DFT results

r²SCAN predicts that a (103)-oriented GaRh2Zn surface [P4/mmm] has a surface formation energy of 2.01 J/m2.

r²SCAN predicts that Ni8Sn [I4/mmm] has a maximum atomic magnetic moment μ_max of 0.66 μ_B, a net magnetization of 0.47 T, an absolute spin polarisation at the Fermi level of 60 % and a min(E_non-FM) − E_FM of 26 meV per magnetic atom.

r2SCAN+rVV10 gives the (0001) surface of In2SnSe [P-3m1] a work function of 4.21 eV.

r²SCAN predicts that sudburyite (palladium antimonide) has a shear modulus G of 34 GPa and a Young's modulus of 92 GPa.

r²SCAN gives Nb4TaW4 [I4/mmm] an elongation of the equilibrium crystal habit of 1.04, an equilibrium crystal shape (ECS) flatness of 1, an average surface energy of the equilibrium crystal shape of 2.86 J/m2, a ΔE_f (5 nm particle) of 0.327 eV per atom and a particle sphericity from the Wulff construction of 0.95.

HSE06 with spin-orbit coupling where it matters, averaged at 300 K, over all directions gives Cu2ZnSnTe2Se2 [C2] a direction-averaged hole mass from HSE06 of 0.50 m_0.

r2SCAN+rVV10 predicts that Cd2Se3TeZn2 [C2] has a heat of formation of -0.70 eV per atom.

HSE06 predicts that CuZn2InSe4 [I-42m] has a valence-band N_v*K* at the HSE06 level of 0.9, a hole mass m_h along the lowest-mass direction with the HSE06 hybrid functional of 0.65 m_0, a m_h* in the heaviest direction (HSE06) of 0.87 m_0, a smallest HSE06 direct gap between the top two valence bands near the band edge of 0.05 eV, an assured p-type complexity factor at the HSE06 level of 0.9 and an assured DOS mass m_d* for holes from HSE06 of 0.66 m_0.

r2SCAN+rVV10 gives GaKTe2 [I-42d] a net spin moment of 0.00 Bohr magnetons per atom.

r²SCAN predicts that TaW4 [I4/m] has a net spin moment of 0.00 Bohr magnetons per atom.

r²SCAN gives a (001)-oriented Ca3F10Rb4 surface [I4/mmm] an E_vac − E_VBM of 6.87 eV.

r²SCAN predicts that GeRu3O8 [Immm] has a bulk modulus of 257 GPa.

r2SCANh gives Ag16Be7Ge8MnS32 [I-4] a density of 4.47 g/cm3 and an energy relative to the most stable decomposition products of 2 meV atom⁻¹.

r²SCAN gives the neutral Se vacancy in Pb2Se4Si [P2_1/c] a change in net spin moment caused by a single vacancy of 0.00 μ_B.

r²SCAN predicts that a (10-12)-oriented GaHf3N2 surface [P6_3/mmc] has a surface formation energy of 1.95 J/m2.

r²SCAN predicts that a (13-1)-oriented In8Sc7Se16Y surface [C2/m] has a surface formation energy of 0.39 J/m2.

r²SCAN predicts that FO3Rb7 [Cmcm] has a bulk modulus of 25 GPa.

In experiments on Sc2O3 (Ia-3), the cohesive energy is 7.03 eV per atom (with the zero-point motion left in, extrapolated to 0 K, from enthalpies of formation and atomisation). In experiments on Sc2O3 (body-centred cubic, Ia-3), the density is 3.864 g/cm³. r²SCAN gives Sc2O3 [R-3c] a density of 3.92 g/cm3 and an atomisation energy per atom of 7.14 eV per atom.

r²SCAN gives PbSb2O6-type SrSb2O6 [P-31m] a net spin moment of 0.00 Bohr magnetons per atom.

B3LYP gives TlY4In3(AsO4)8 [I-42m] a volume per atom of 13.1 Å³/atom.

G0W0 with spin-orbit coupling gives ZnSnSbP [Cc] a theoretical energy band gap of 0.75 eV.

r²SCAN gives Sr3Nb2O7 [Cmcm] a net spin moment of 0.00 Bohr magnetons per atom.

r2SCAN+rVV10 gives GaRbSe2 [C2/c] a shear modulus G of 8 GPa and a Young's modulus of 21 GPa.

r²SCAN gives a (11-24)-oriented PdSiSr surface [P6_3/mmc] a surface formation energy of 0.92 J/m2.